First-principles data

Calculations on PtRu (space group Pm-3m, cubic) with CHGNet 0.3.0 (machine-learned potential) yield a volume per atom of 15.0 Å3/atom.
With AK13, we obtain for Cl6HgPb (space group R-3, rhombohedral) (fixed HgSnCl6 cell) a theoretical band gap of 1.21 eV.
With r2SCAN+rVV10, we obtain for PbSSeZn (space group P63mc, hexagonal) (1 GPa) a lattice parameter a of 3.884 Å, a c of 15.08 Å, a density ρ of 6.466 g/cc and a ⟨dNN⟩ of 2.496 Å.
With r2SCAN+D3(BJ), we obtain for Ba3O7Sn2 (space group Cmmm, orthorhombic) a conduction-band effective mass of 0.32 m_0.
With N12-SX, we obtain for CdMg2Te4Zn (space group P-4m2, tetragonal) a theoretical band gap of 2.44 eV.
Calculations on InN4Sc2Y (space group Cmmm, orthorhombic) with DFT-PBEsol yield a volume per atom of 12.3 Å3/atom.
With rev-vdW-DF2, we obtain for r-boron monosulfide (space group R-3m, rhombohedral) a volume per atom of 13.7 Å3/atom.
Calculations on TiNb5 (space group C2/m) with BLYP yield a density of electronic states g(E) within roughly 0.2 eV on either side of the Fermi level of 1.655 states/eV per atom.
Calculations on O8SnZn6 (space group Fm-3m, cubic) with DFT (LDA) yield a conduction-band effective mass of 0.20 m_0.
Calculations on Hg5S3Te2 (space group I-4m2) (on the lattice of Cd5S3Te2) with r2SCANh yield a theoretical band gap of 0.00 eV.
Calculations on Ga5In2N7 (space group I-4m2, tetragonal) with DFT-HSE06 yield a theoretical band gap of 1.87 eV.
With MACE-MPA-0+D3(BJ) (machine-learned potential), we obtain for α-selenium dioxide (under biaxial strain of -3% in the (001) plane) a volume per atom of 14.0 Å3/atom. Measurements on unstrained SeO2 (P42/mbc) find a volume of 14.75 Å³/atom (286 K, diffraction).